Measurements on AlCl3 (C2/m) find a formation enthalpy of -705.5 kJ/mol (monoclinic, D0_15 type, 298 K). When AlCl3 (aluminum chloride) in C2/m, #12 is calculated with B3LYP (remark: it relaxed far from the starting structure), the E_f is -1.71 eV/atom. When Tl2TeI6 (P21/c) is measured, the volume is 40.12 Å³/atom (diffraction). When Tl2TeI6 in P2_1/c, #14 is calculated with r2SCAN, the V/N is 42.4 Å^3/atom.